Simulation summary

At the DFT (r2SCAN) level, Ga$_{2}$Al$_{2}$As$_{3}$Sb (C2, monoclinic) ((001) plane strained biaxially by -1%) shows a volume of 24.0 Å^3/atom.
According to MACE-MPA-0 (machine-learned potential), Ti$_{4}$Fe (I4/m, tetragonal) ((001) plane strained biaxially by -0.8%) has a volume of 15.1 Å^3/atom.
According to MACE-MPA-0 (machine-learned potential), CaBi$_{2}$O$_{6}$ (P$\bar{3}$1m, trigonal) ((0001) plane strained biaxially by +0.5%) has a volume of 15.5 Å^3/atom.
At the DFT (r2SCAN) level, Ti$_{3}$Mo (P4/nmm, tetragonal) shows a volume of 16.7 Å^3/atom.
According to SevenNet-0 (machine-learned potential), V2CGe (R3m) has a volume of 12.0 Å^3/atom.
At the PET-MAD-S 1.6 (machine-learned potential) level, Tl$_{2}$HfBr$_{6}$ (C2/m, monoclinic) shows a volume of 33.1 Å^3/atom.
At the DFT-PBEsol level, θ-TaN (P$\bar{6}$m2, hexagonal) shows a volume of 10.6 Å^3/atom. When it is measured, the volume is 10.78 Å³/atom (diffraction).
According to vdW-DF3-opt1, NbTeS (P2/m) has a volume of 22.5 Å^3/atom.
At the DFT-PBEsol level, HgGa$_{4}$P$_{4}$Se (R3m, rhombohedral) ((0001) plane strained biaxially by -0.75%) shows a volume of 21.2 Å^3/atom.
At the PET-OMat-S (machine-learned potential) level, Ca$_{3}$MgCu$_{2}$ (P4/mmm, tetragonal) ((100) plane strained biaxially by -0.5%) shows a volume of 25.1 Å^3/atom.
At the DFT (r2SCAN) level, ordered PbSe$_{0.5}$Te$_{0.5}$ (R$\bar{3}$m, rhombohedral) ((0001) plane strained biaxially by +3%) shows a volume of 33.0 Å^3/atom.
According to DFT (r2SCAN), RbTlS$_{2}$ (P$\bar{6}$m2, hexagonal) has a volume of 32.4 Å^3/atom.
At the DFT (r2SCAN) level, YPtAuAg (I$\bar{4}$m2, tetragonal) (+0.5% uniaxial strain parallel to [001]) shows a volume of 18.8 Å^3/atom.
According to DFT (r2SCAN), LuCoSi (P4/nmm) has a volume of 16.2 Å^3/atom.
According to DFT (r2SCAN), LiO (P$\bar{6}$2m, hexagonal) has a volume of 8.0 Å^3/atom. When LiO (P63/mmc) is measured, the volume is 8.37 Å³/atom (diffraction).
According to PET-MAD-S 1.6+D3(BJ) (machine-learned potential), SnPtS$_{2}$Se$_{2}$ (C2/m, monoclinic) has a volume of 22.9 Å^3/atom.
According to PET-OMAD-S (machine-learned potential), LiMgLaPd$_{2}$ (I$\bar{4}$m2, tetragonal) has a volume of 19.9 Å^3/atom.
According to PET-MAD-S 1.6 (machine-learned potential), Mg$_{2}$Zn$_{2}$S$_{3}$Se (Pm, monoclinic) (+0.8% uniaxial strain parallel to [010]) has a volume of 22.0 Å^3/atom.
At the PET-MAD-S 1.6+D3(BJ) (machine-learned potential) level, HfTi3Sn2C6 (P3m1) shows a volume of 14.3 Å^3/atom.
According to hybrid DFT (HSE06), AgMn$_{2}$InTe$_{4}$ (I$\bar{4}$2m, tetragonal) ((001) plane strained biaxially by +0.75%) has a volume of 33.4 Å^3/atom.
According to vdW-DF2, Al$_{3}$NPAs (P3m1, trigonal) (+1% uniaxial strain parallel to [1$\bar{1}$00]) has a volume of 18.9 Å^3/atom.
At the DFT (r2SCAN) level, Li$_{2}$BaBiP (I4mm, tetragonal) shows a volume of 24.4 Å^3/atom.
At the DFT (r2SCAN) level, PbGeSe$_{2}$ (P4/nmm, tetragonal) shows a volume of 26.9 Å^3/atom.
At the DFT (r2SCAN) level, HfTi$_{3}$Mo$_{2}$Pt$_{2}$ (I4mm, tetragonal) ((110) plane strained biaxially by -1.2%) shows a volume of 16.1 Å^3/atom.